Calculated properties

## TiMoCSi [R3m], at 3 GPa
r2SCAN results
density of states within about 0.2 eV of the Fermi level: 0.740 states/eV per atom
mean Fermi velocity: 3.560 10⁵ m/s

## Fe7Sn [I4/mmm]
HSE03 results
density of states within about 0.2 eV of the Fermi level: 0.423 states/eV per atom
spin polarisation near the Fermi level: -44.23 %
largest spin moment on one atom: 2.940 μB

## TlZn₂Au₈ [C2/m]
HISS results
calculated band gap: 0.00 eV

## C₂H₆Br₂SSe [P2₁/c]
HSE06+D3(BJ) results
calculated smallest direct gap: 3.410 eV

## PtRh₂Lu₃ [P4/mmm]
r2SCAN results
bulk modulus: 134 GPa

## Nb5CrMn4 [P4/mmm], -4.5% biaxial strain in the (001) plane
vdW-DF2 results
density of states within about 0.2 eV of the Fermi level: 0.600 states/eV per atom
largest spin moment on one atom: 0.000 μB

## NbTi₃O₈ [Cmmm]
r2SCAN results
density of states within about 0.4 eV of the Fermi level: 0.563 states/eV per atom
spin polarisation near the Fermi level: 72.78 %
largest spin moment on one atom: 0.208 μB

## B2 RuV [Pm3̄m], -1.2% uniaxial strain parallel to [111]
WC results
calculated band gap: 0.00 eV
experimental value: unstrained RuV (CsCl type, Pm-3m): band gap 0 eV (a metal, no gap)

## ScKS₂ [C2]
r2SCAN results
remark: doubtful
mean electron mass: 2.80 electron masses

## NiSrSO₆ [P312], -0.5% isotropic strain within the (0001) plane
HSE06 results
strain normal to the (0001) plane: 0.362 %

## ferruccite (sodium tetrafluoroborate), -1.2% uniaxial strain parallel to [001]
PBEsol results
static permittivity: 4.5

## WMnFeGa [F-43m]
PBEsol results
lowest optical phonon at the zone centre (negative if imaginary): 164.3 cm⁻¹

## rutile magnesium fluoride [P4₂/mnm], +2% isotropic strain within the (110) plane
r2SCAN results
strain normal to the (110) plane: -0.732 %

## Ga₂Pb [I4/mmm]
PBEsol results
volume: 22.2 Å³ per atom

## Al₃In₃As₄P₂ [Cm], at 2 GPa
r2SCAN results
hole mass (harmonic mean over directions): 0.267 m_e

## LaRuGa3 [I4mm]
PBEsol results
volume: 19.4 Å³ per atom

## Y2FeAl4Ge2 [I4/mmm]
PBEsol results
lattice constant a: 4.087 Å
lattice constant c: 19.52 Å
density: 4.958 g/cm³
mean distance to the nearest neighbour: 2.612 Å
experimental value: a = 4.138 Å (polycrystal, powder XRD)

## C₁₈H₁₂F₄ [P1̄]
r²SCAN+D3(BJ) results
lattice constant a: 6.708 Å
lattice constant b: 7.269 Å
lattice constant c: 7.344 Å
density: 1.505 g/cm³
mean distance to the nearest neighbour: 1.165 Å
experimental value: a = 6.752, b = 7.414, c = 7.515 Å (single crystal, 183 K, single-crystal X-ray diffraction, on the paper's own axes)

## GaCuBr₄ [I4̄]
PBEsol results
elastic constant C33: 21.25 GPa
elastic constant C44: 10.79 GPa
Poisson's ratio (Hill average): 0.197
longitudinal speed of sound in a polycrystal: 2.006 km/s
transverse speed of sound in a polycrystal: 1.232 km/s
elastic Debye temperature: 131.6 K

## chalcopyrite CuBSe2 [I-42d], -4.5% biaxial strain in the (001) plane, other dimensions held
HSE06 results
mean distance to the nearest neighbour: 2.097 Å
shortest distance from Se to its first shell of neighbours: 2.026 Å
longest distance from Se to its first shell of neighbours: 2.026 Å

## SnCr₂C [R3m]
r2SCAN results
longitudinal speed of sound in a polycrystal: 5.192 km/s
transverse speed of sound in a polycrystal: 3.118 km/s
elastic Debye temperature: 430.3 K

## MnPt7 [I4/mmm]
PBEsol results
volume: 14.8 Å³ per atom

## FeRbCs₂F₆ [I4/m]
r2SCAN results
remark: doubtful: it includes the strain energy of another functional's geometry
energy of formation: -2.94 eV per atom

## Al₂Nb [P6₄22]
HSE06 results
energy of formation: -0.16 eV per atom

## C₁₂H₄P₂Se₂ [P1̄], at 6 GPa
HSE06+D3 results
longest distance from C to its first shell of neighbours: 1.545 Å
change in volume: -26.72 %

## HfPbN₂ [P4/nmm]
HLE17 results
hole mass (harmonic mean over directions): 0.365 m_e

## CaIn2Sb [P4/mmm]
PBEsol results
bulk modulus: 43 GPa

## O [P42/mnm], at 6 GPa
sX-LDA results
remark: doubtful: the result may have an error that comes from the set-up or the analysis
median energy of the optical transitions: 19.57 eV

## MgBaAsO₄F [C2/c]
mBJ results
mean electron mass: 0.61 electron masses

## Co₃Fe [Pmmn], at 7.5 GPa
MEAM (force field) results
volume: 11.0 Å³ per atom

## Pt₃TeSe₅ [R3]
rev-vdW-DF2 results
energy of formation: -0.37 eV per atom

## VPt2Al4 [R-3m], +3% uniaxial strain along [1-100]
PBEsol results
remark: not the ground state
net moment: 0.00 μB per atom